Simulation summary

Q: What does PW91 give for Si4GeC3 (P-43m) (under uniaxial strain of -2% in the [111] direction) (remark: doubtful)?
A: The density of states within about 0.2 eV of the Fermi level is 0.100 states/eV per atom.

Experimentally, BAs (F-43m) has a band gap of 1.81 eV (cubic).
Q: What does GW (G0W0@PBE) give for cubic boron arsenide?
A: The theoretical band gap is 1.83 eV.

Q: What does GGA-PBEsol give for WN2 (tungsten dinitride) (P-6m2) (under uniaxial strain of -1% in the [1-100] direction) (remark: without LO-TO splitting)?
A: The top optical phonon is 1097 cm⁻¹.

Q: What does GGA-PBEsol give for the platinum palladium nickel silicide PtPd2NiSi4 (Pm) (under uniaxial strain of +1% in the [010] direction)?
A: The density of states within about 0.2 eV of the Fermi level is 0.260 states/eV per atom, the energy relative to the unstrained cell is 0.446 meV/atom and the uniaxial stress, positive in tension is 0.974 GPa.

Task: estimate the GGA-PBEsol result for the lithium tantalum fluoride LiTaF3 (P63/mmc) (under uniaxial strain of -2.4% in the [1-100] direction).
Answer: mean transverse strain 1.058 %

Q: What does GGA-PBE give for CrFeCl4 (Cm)?
A: The density of states within about 0.2 eV of the Fermi level is 0.521 states/eV per atom, the spin polarisation near the Fermi level is -60.69 % and the largest spin moment on one atom is 3.520 μB.

Task: estimate the PBE0@PBE result for a freestanding sheet of Bi5SbSeTe8 (uniaxially strained by +1.5% along a shortest lattice vector, transverse dimensions unchanged).
Answer: electron affinity 4.17 eV

Q: What does GGA-PBEsol give for MgCdNF (P3m1) ((0001) plane strained biaxially by -1.5%)?
A: The lattice constant a is 3.457 Å, the lattice constant c is 5.820 Å, the density is 4.679 g/cm³, the mean distance to the nearest neighbour is 2.043 Å, the shortest distance from F to its first shell of neighbours is 2.036 Å and the longest distance from F to its first shell of neighbours is 2.036 Å.

Task: estimate the r²SCAN result for a sheet of WSeTe (+2.4% biaxial strain in its plane).
Answer: mean distance to the nearest neighbour 2.613 Å, height between the outermost atoms 3.691 Å, shortest distance from W to its first shell of neighbours 2.550 Å and longest distance from W to its first shell of neighbours 2.741 Å

Q: What does GGA-PBEsol give for BaSrRuO4 (I4mm) (-1.5% biaxial strain in the (001) plane)?
A: The lattice constant a is 3.827 Å, the lattice constant c is 13.20 Å, the density is 6.698 g/cm³, the mean distance to the nearest neighbour is 2.152 Å, the shortest distance from Sr to its first shell of neighbours is 2.585 Å and the longest distance from Sr to its first shell of neighbours is 2.711 Å.

Q: What does GGA-PBE give for ordered Ge0.5Si0.5O2 (P21/c) (under uniaxial strain of +1% in the [001] direction)?
A: The mean electron mass is 0.33 electron masses.

Q: What does GGA-PBE give for the indium lithium oxide InLi7O4 (C2/m)?
A: The energy of formation is -1.43 eV per atom.

Q: What does PET-OMat-S+D3(BJ) (machine-learned potential) give for MgGeAs2 (magnesium germanium arsenide) (Pna21)?
A: The energy of formation is -0.21 eV per atom.

Q: What does EAM (force field) give for the Co-Pt-Cu compound Co2PtCu4 (R3m) ((0001) plane strained biaxially by -3.6%)?
A: The volume is 11.5 Å³ per atom.

As measured, unstrained InP (zinc blende, F-43m) has a highest zone-centre phonon of 305 cm⁻¹ (single crystal, 300 K, Raman scattering).
Task: estimate the r2SCAN+D4 result for WZ indium phosphide (under uniaxial strain of -1% in the [0001] direction) (remark: without LO-TO splitting).
Answer: top optical phonon 341 cm⁻¹

Task: estimate the GGA-PBE result for TaSiC2 (P3m1) (ordered, space group P3m1, 12% unlike pairs).
Answer: density of states within about 0.4 eV of the Fermi level 0.220 states/eV per atom

Q: What does GW (G0W0@PBE) give for AlPS4 (aluminum thiophosphate) (P-42c) ((001)-plane biaxial strain: +3%, cell clamped out of plane)?
A: The theoretical band gap is 4.22 eV.

In the lab, H4SnN2F2 (C2/m) shows a volume of 9.46 Å³/atom (293 K, diffraction).
Task: estimate the rev-vdW-DF2 result for H4SnN2F2 (C2/m).
Answer: volume 9.5 Å³ per atom

Q: What does r²SCAN give for Sr2MoCrO6 (P4/mmm) (remark: not the ground state; doubtful)?
A: The density of states within about 0.2 eV of the Fermi level is 0.283 states/eV per atom, the spin polarisation near the Fermi level is 9.08 % and the largest spin moment on one atom is 2.499 μB.

Task: estimate the HSE result for the calcium cadmium zinc sulfide CaCdZnS3 (P3m1) ((0001) plane strained biaxially by -2%).
Answer: theoretical band gap 2.41 eV

Q: What does HSE give for a freestanding sheet of BiSbSe2Te (remark: doubtful)?
A: The electron affinity is 4.77 eV.

Q: What does GGA-PBEsol give for the yttrium scandium aluminum nitride YScAlN3 (P3m1) (remark: doubtful: the gap is so narrow that the bands may be inverted)?
A: The hole mass (harmonic mean over directions) is 0.425 m_e.

Task: estimate the r²SCAN result for ordered Hf0.25Ti0.75N (Cmmm).
Answer: longest distance from Ti to its first shell of neighbours 2.161 Å

When BaTiO3 (P4mm) is measured, the formation enthalpy is -1660 kJ/mol (298 K, Barin's thermochemical tables).
Task: estimate the GGA-PBE result for cubic perovskite barium titanate.
Answer: energy of formation -3.06 eV per atom

Q: What does LDA (VWN) give for the Pt-Ni compound PtNi2 (I4/mmm) (lattice parameters set to PtCu2 values)?
A: The density of states within about 0.2 eV of the Fermi level is 1.819 states/eV per atom, the mean Fermi velocity is 2.452 10⁵ m/s, the spin polarisation near the Fermi level is -62.21 % and the largest spin moment on one atom is 0.698 μB.

Task: estimate the GGA-PBE result for ordered Ga0.75Al0.25P0.75As0.25 (Cm).
Answer: hole mass (harmonic mean over directions) 0.191 m_e

Task: estimate the DFT-LDA result for ordered In0.25Al0.75Sb (R3m).
Answer: volume 29.7 Å³ per atom

Q: What does GGA-PBE give for Cd2PCl (P4mm) (remark: doubtful: it includes the strain energy of another functional's geometry)?
A: The energy of formation is -0.32 eV per atom.

Q: What does PBE+D3(BJ) give for BiSb3S2Te4 (R3m) ((001) plane strained biaxially by -1.2%)?
A: The volume is 28.8 Å³ per atom.

Q: What does rev-vdW-DF2 give for Li2GeWTe6 (R3)?
A: The density of states within about 0.2 eV of the Fermi level is 0.616 states/eV per atom.

Task: estimate the GGA-PBEsol result for MgZnSn2O6 (R3).
Answer: shear modulus (Hill average) 63.48 GPa, Young's modulus (Hill average) 167.6 GPa, elastic constant C11 289.2 GPa, elastic constant C12 135.8 GPa and elastic constant C13 89.60 GPa

Q: What does WC give for CSiO4 (P-3m1)?
A: The theoretical smallest direct gap is 2.035 eV.